Simulation summary

[LDA] hafnium(IV) chloride (P2/c), +1% uniaxial strain along [001], other dimensions held (remark: doubtful: the differences between the cells may be largely numerical noise or rounding): me* = 2.67 m₀
[PBEsol] Ga3PAs2 (P3m1): bulk modulus = 74 GPa
[r²SCAN+rVV10] lanthanum lutetium aluminum oxide (LaLuAl2O6) (P4/mmm), at 10 GPa: mh* (harmonic average over directions) = 0.865 m₀
[MACE-MPA-0+D3(BJ) (machine-learned potential)] indium gallium aluminum oxide (InGa2AlO6) (R3), R3 order with 54% unlike pairs: volume per atom = 10.2 Å^3/atom
[PBEsol] MoO3, sheet: valence band maximum below the vacuum level = 8.47 eV
[PET-MAD-S 1.6 (machine-learned potential)] La2NF2Br (P-6m2): volume per atom = 21.0 Å^3/atom
[rev-vdW-DF2] Si2GeO6 (C2), +2.4% biaxial strain in the (001) plane, other dimensions held: me* = 0.53 m₀
[MACE-MPA-0 (machine-learned potential)] ordered Hf0.5Zr0.5 (P-6m2): volume per atom = 23.0 Å^3/atom
[PBE] RbO4I (F-43m): lattice constant a = 8.502 angstrom, ρ = 2.987 g/cm3, average nearest-neighbour interatomic distance = 2.089 angstrom; vs measured: RbO4I (tetragonal, I41/a): density = 3.918 g/cm³ (given as specific gravity)
[rev-vdW-DF2] SnGeO4 (Cmmm) (remark: without LO-TO splitting): ω_max(Γ) = 731 1/cm
[rev-vdW-DF2] ScBN2 (P3m1): density of electronic states g(E) within roughly 0.2 eV on either side of the Fermi level = 0.139 states/eV per atom
[MACE-MPA-0 (machine-learned potential)] AlBN2 (Cm) (remark: doubtful: it includes the strain energy of another functional's geometry): formation energy from the elements = -0.42 eV atom⁻¹
[r2SCAN] rock salt strontium monosulfide: volume per atom = 27.6 Å^3/atom; vs measured: volume = 27.26 Å³/atom (diffraction)
[GFN1-xTB (tight binding)] alpha-Si3N4 (P31c), +1% biaxial strain in the (0001) plane, other dimensions held (remark: doubtful): mh* (harmonic average over directions) = 2.530 m₀
[HSE06@PBE] Tl2Se, sheet: theoretical minimum direct energy gap = 2.115 eV
[PBEsol] β-gallia, +1% biaxial strain in the (100) plane: longest center-to-vertex distance in the Ga coordination polyhedron = 2.097 angstrom, strain component in the direction normal to (100) = -1.240 %
[PBE] Hf2TiN3 (C2/m), +3.6% uniaxial strain along [001], other dimensions held: density of electronic states g(E) within roughly 0.4 eV on either side of the Fermi level = 0.377 states/eV per atom, energy relative to the unstrained structure = 18.23 meV atom⁻¹, stress along the uniaxial loading direction (positive for tension) = 14.36 GPa
[PBEsol] W2CoB2 (Immm): longest center-to-vertex distance in the W coordination polyhedron = 2.846 angstrom
[PBEsol] PbSiP2 (P3m1): theoretical band gap Eg = 0.22 eV
[AM05] B2 IrAl (remark: doubtful): density of electronic states g(E) within roughly 0.2 eV on either side of the Fermi level = 0.261 states/eV per atom
[GW (G0W0@LDA)] Sr2H2ClBr (P4mm), at 12 GPa: theoretical band gap Eg = 4.96 eV
[HSE06@PBE] magnesium cadmium calcium sulfide (Mg2CdCaS4) (Cm): theoretical band gap Eg = 3.54 eV
[PBE] MnFeCoNi (P2/m), -0.75% biaxial strain in the (001) plane: longest center-to-vertex distance in the Mn coordination polyhedron = 2.503 angstrom, strain component in the direction normal to (001) = 0.096 %
[rSCAN] calcium lead sulfide (CaPbS2) (R-3m): volume per atom = 24.8 Å^3/atom
[PW91] ThCr2Si2-type BaPd2As2, started as I4/mmm (remark: doubtful: it includes the strain energy of another functional's geometry): formation energy from the elements = -0.73 eV atom⁻¹
[PBEsol] strontium titanium tin oxide (Sr2TiSnO6) (Pmm2), at 5 GPa (remark: doubtful): mh* (harmonic average over directions) = 1.079 m₀
[PBEsol] SbTe3 (R3m): volume per atom = 30.0 Å^3/atom
[PBE+D4] In2PAs (Cm) (remark: doubtful: it includes the strain energy of another functional's geometry): formation energy from the elements = -0.20 eV atom⁻¹
[MACE-MPA-0 (machine-learned potential)] tungsten titanium vanadium silicide (WTiV2Si4) (Pmm2) (remark: doubtful: it relaxed to a cell whose proportions differ from the given one's by over 8%): frequency of the lowest Γ-point optical mode (negative values denote imaginary frequencies) = -117.3 1/cm
[PBEsol] ordered MgS0.5Se0.5 (R-3m): me* = 0.31 m₀
[PET-OMat-S (machine-learned potential)] intermetallic RhNi2 (P-3m1): volume per atom = 12.1 Å^3/atom
[PBEsol] cesium lithium indium iodide (Cs2LiInI6) (P4/mmm), on the lattice of Cs2LiGaI6: average nearest-neighbour interatomic distance = 3.053 angstrom, ⟨dNN⟩ (In site, 6-fold coordination) = 2.854 angstrom